formula  symmetry  system  functional  remark  result  lab value
ZnS  P63mc  at 7.5 GPa  r2SCAN meta-GGA  -  unit cell dimension a 3.709 angstrom; unit cell dimension c 48.49 angstrom; D_calc 4.481 g/cm3; average nearest-neighbor distance ⟨d_NN⟩ 2.271 angstrom; shortest Zn–neighbor distance in the first coordination shell 2.269 angstrom; longest Zn–neighbour distance in the first coordination sphere 2.277 angstrom  ZnS (16-layer polytype, P63mc) at ambient pressure: a = 3.82, c = 50.08 Å (diffraction); ZnS (hexagonal, P63mc) at ambient pressure: density = 3980 kg/m³, or 3.98 g/cm³ (298 K)
Au3SbY4  I4/mmm, no. 139  same cell size and shape as Ca4Au3Sb  BEEF-vdW  -  DOS within ~0.2 eV of E_F 0.980 states/eV per atom  -
C5FeS5  C2/c, no. 15  -  MGGAC  -  reciprocal of the direction-averaged inverse hole effective mass 2.110 m₀  -
BaVAsO6  P-31m  -  DFT (PBEsol)  -  enthalpy of formation -2.20 eV atom⁻¹  -
S7Sn3TeZr  Pm, no. 6  -  r²SCAN+D3(BJ)  -  calculated energy band gap 0.00 eV  -
silver oxide  R-3m, no. 166  -  DFT (PBEsol)  -  V/N 13.7 Å^3/atom  Ag2O (Pn-3m): volume = 17.50 Å³/atom (diffraction)
Cs2Te3  Cmc21, no. 36  -  HSE06@PBE  -  calculated energy band gap 1.09 eV  -
Br5ClRb2Zr  I4mm, no. 107  -  vdW-DF  -  V/N 36.5 Å^3/atom  -
Mg4SSe2Te  Ama2, no. 40  -  N12  -  V/N 26.3 Å^3/atom  -
Fe2AsI  R3m  at 1.5 GPa  rev-vdW-DF2  -  unit cell dimension a 3.633 angstrom; unit cell dimension c 20.39 angstrom; D_calc 6.700 g/cm3; average nearest-neighbor distance ⟨d_NN⟩ 2.383 angstrom; shortest As–neighbor distance in the first coordination shell 2.311 angstrom; longest As–neighbour distance in the first coordination sphere 2.414 angstrom  -
HgRb2Se2  C2/m, no. 12  same cell size and shape as Cs2HgSe2  r²SCAN+D4  doubtful: a control may not isolate what it is meant to, or may not be quite as described  reciprocal of the direction-averaged inverse hole effective mass 1.220 m₀  -
Al2InS8Sr2V  P-42m, no. 111  -  DFT-LDA  -  net spin moment 0.14 μB/atom  -